Computed values

At the r2SCAN meta-GGA level, Li₄Ti₁₁B₆O₁₂ (space group P321, No. 150) (remark: the magnetic order is undecided) shows a largest atomic moment of 0.14 μB, a magnetisation of 0.01 T, a size of the spin polarisation at Fermi level of 67 % and a lead of parallel spins over the best other order of 1.7 meV per magnetic atom.
At the r²SCAN+rVV10 level, FeAuSe₂ (space group I4̄2d, No. 122) (remark: the magnetic order is undecided) shows a largest atomic moment of 3.38 μB and a magnetisation of 0.00 T.
In experiments on CuO (monoclinic tenorite, AF1 collinear AFM phase, C2/c), the ordered moment is 0.68 μB (for Cu, neutron diffraction). According to r2SCAN meta-GGA, copper monoxide (CuO) (space group P4₂/mmc, No. 131) has a largest atomic moment of 0.58 μB, a magnetisation of 0.00 T and a lead of parallel spins over the best other order of -39 meV per magnetic atom.
At the r2SCAN meta-GGA level, Ti₃Mo₂Ga₃H (space group P6₃/mcm, No. 193) (remark: the magnetic order is undecided) shows a largest atomic moment of 0.12 μB, a magnetisation of 0.05 T, a size of the spin polarisation at Fermi level of 14 % and a lead of parallel spins over the best other order of 2 meV per magnetic atom.
At the r²SCAN+U level, LiAg₂CoF₆ (space group C2/m, No. 12) shows a largest atomic moment of 3.12 μB.
According to r2SCAN meta-GGA, BaHoNi₂O₆ (space group R3, No. 146) (remark: 4f moments left out) has a largest atomic moment of 0.77 μB, a magnetisation of 0.10 T, a size of the spin polarisation at Fermi level of 92 % and a lead of parallel spins over the best other order of 47 meV per magnetic atom.
At the r2SCAN meta-GGA level, Li₂NiRu₃Si₂ (space group R3m, No. 160) (remark: the magnetic order is undecided) shows a largest atomic moment of 0.24 μB, a magnetisation of 0.09 T, a size of the spin polarisation at Fermi level of 40 % and a lead of parallel spins over the best other order of 0.9 meV per magnetic atom.
According to r²SCAN+rVV10, Cr₂SnS₄ (space group P2/m, No. 10) has a largest atomic moment of 2.86 μB, a magnetisation of 0.50 T, a size of the spin polarisation at Fermi level of 74 % and a lead of parallel spins over the best other order of 9 meV per magnetic atom.
According to r2SCAN meta-GGA, V₁₄OsSb (space group C2/m, No. 12) (remark: the magnetic order is undecided) has a largest atomic moment of 0.40 μB, a magnetisation of 0.10 T and a size of the spin polarisation at Fermi level of 6 %.
At the r²SCAN+rVV10 level, MnSbTe₂Br (space group P3m1, No. 156) shows a largest atomic moment of 4.47 μB, a magnetisation of 0.00 T and a lead of parallel spins over the best other order of -1 meV per magnetic atom.
At the r2SCAN meta-GGA level, Sr₂ThMn₂As₄ (space group C2/m, No. 12) shows a largest atomic moment of 3.98 μB, a magnetisation of 0.00 T and a lead of parallel spins over the best other order of -253 meV per magnetic atom.
At the r2SCAN meta-GGA level, Ruddlesden-Popper Sr₂MoO₄ shows a largest atomic moment of 0.85 μB, a magnetisation of 0.00 T, a size of the spin polarisation at Fermi level of 0.0 % and a lead of parallel spins over the best other order of -72 meV per magnetic atom.
At the r2SCAN meta-GGA level, Hf2Re3Co (space group R-3m) shows a largest atomic moment of 1.59 μB, a magnetisation of 0.24 T, a size of the spin polarisation at Fermi level of 11 % and a lead of parallel spins over the best other order of 5.5 meV per magnetic atom.
According to r2SCAN meta-GGA, Zr₃Co₃Sb₄ (space group Fdd2, No. 43) has a largest atomic moment of 0.53 μB, a magnetisation of 0.07 T and a size of the spin polarisation at Fermi level of 3 %.
According to r²SCAN+rVV10, MnO(H2AsO4)(OH) (space group P21) (remark: the magnetic order is undecided) has a largest atomic moment of 2.49 μB, a magnetisation of 0.33 T and a lead of parallel spins over the best other order of 0.0 meV per magnetic atom.
According to r2SCAN meta-GGA, Co₂CuGe (space group I4/mmm, No. 139) has a largest atomic moment of 1.17 μB, a magnetisation of 0.00 T, a size of the spin polarisation at Fermi level of 0.0 % and a lead of parallel spins over the best other order of -43 meV per magnetic atom.